Computed values

orthorhombic AlZn2Sr2 [Immm, No. 71] by PET-MAD-S 1.6 (machine-learned potential) (remark: without LO-TO splitting) -> highest phonon wavenumber at q = 0 (without LO–TO splitting) 273 cm^-1
alpha-Sn [Fd-3m], -1% biaxial strain in the (110) plane by r2SCAN (remark: without LO-TO splitting) -> highest phonon wavenumber at q = 0 (without LO–TO splitting) 193 cm^-1 [experiment: Sn (alpha (diamond cubic), Fd-3m): highest zone-centre phonon 196.7 cm⁻¹ (film, 300 K, Raman mapping)]
tetragonal Zn4HgTe5 [I-4m2, No. 119], under 8 GPa pressure by Stillinger-Weber (force field) (remark: without LO-TO splitting) -> highest phonon wavenumber at q = 0 (without LO–TO splitting) 304 cm^-1
monoclinic BiSBr [P21/m, No. 11], under biaxial strain of +1.6% in the (100) plane by MACE-MPA-0+D3(BJ) (machine-learned potential) (remark: without LO-TO splitting) -> highest phonon wavenumber at q = 0 (without LO–TO splitting) 275 cm^-1 [experiment: BiSBr (Pnma): highest zone-centre phonon 287 cm⁻¹ (at room temperature, by Raman spectroscopy, on crystals)]
orthorhombic AgYBaS3 [Cmcm, No. 63] by PBEsol (remark: without LO-TO splitting) -> highest phonon wavenumber at q = 0 (without LO–TO splitting) 290 cm^-1
triclinic GaSeH [P1, No. 1] by PBEsol+D3 (remark: without LO-TO splitting) -> highest phonon wavenumber at q = 0 (without LO–TO splitting) 3514 cm^-1
monoclinic CdAg2GeSe3Te [Cm, No. 8], under biaxial strain of +1.6% in the (010) plane by PET-OMat-S (machine-learned potential) (remark: without LO-TO splitting) -> highest phonon wavenumber at q = 0 (without LO–TO splitting) 237 cm^-1
Mg2LaZn2 [I4/mmm], -2% biaxial strain in the (110) plane by PBEsol (remark: without LO-TO splitting) -> highest phonon wavenumber at q = 0 (without LO–TO splitting) 291 cm^-1